VTa2NbO8 in Cmmm | revPBE | calculated energy gap: 0.00 eV
TiSiN2O in Cc, biaxially strained by +2.4% in the (001) plane, cell otherwise fixed | LAK | calculated min. direct gap: 2.799 eV
Mo2SeS3, 2D sheet, both in-plane lattice constants changed by +1.6% | GFN1-xTB (tight binding) | average electron effective mass: 0.53 mₑ
ZnGeN2 in R3m, -0.8% (0001) biaxial strain | PET-OMAD-S (machine-learned potential) | minimum optical phonon frequency ω_min at the Γ point (imaginary modes negative): 117.8 cm⁻¹
Mg3ZnO4 in R-3m, under an applied pressure of 9 GPa | SevenNet-l3i5 (machine-learned potential) | V/N: 9.3 Å³/atom
In3GaTe2Se2 in P3m1, -1% biaxial strain in the (0001) plane | DFT-LDA | calculated min. direct gap: 0.260 eV
Bi2Te2S in R-3m, +0.8% (0001) biaxial strain | CHGNet 0.3.0+D3(BJ) (machine-learned potential) | V/N: 30.6 Å³/atom; vs experiment: unstrained Bi2Te2S (R-3m): volume = 32.29 Å³/atom (diffraction)
ScSbSeTe2, 2D sheet | DFT-LDA | calculated energy gap: 0.98 eV
MoFeB2 in I41md | DFT-LDA | magnetic moment: 0.42 μB per atom
Sc2AlP3 in P-6m2 | MS2 | N(E) within ~0.2 eV of EF: 0.154 states/eV per atom
Na2O in Pn-3m, on the lattice of Ag2O | GGA-PBEsol | minimum optical phonon frequency ω_min at the Γ point (imaginary modes negative): -150.2 cm⁻¹
YScN2 in C2/m, +3% (001) biaxial strain | GGA-PBEsol | V/N: 13.4 Å³/atom
LuMn2AlAs in I4mm | SevenNet-0 (machine-learned potential) | ΔEf: -0.48 eV atom⁻¹
Sm3Ni2Hg2 in Pnma | GGA-PBE | a-axis length: 19.78 Å | lattice parameter b: 4.054 Å | unit-cell edge length c: 7.998 Å
Mg6Zn2Te7Se in Imm2, -1.5% (001) biaxial strain | DFT-LDA | average electron effective mass: 0.25 mₑ
InGa2AlO6 in R3, ε_[1-100] = +0.5%, uniaxial | HSE06@PBE | calculated energy gap: 4.31 eV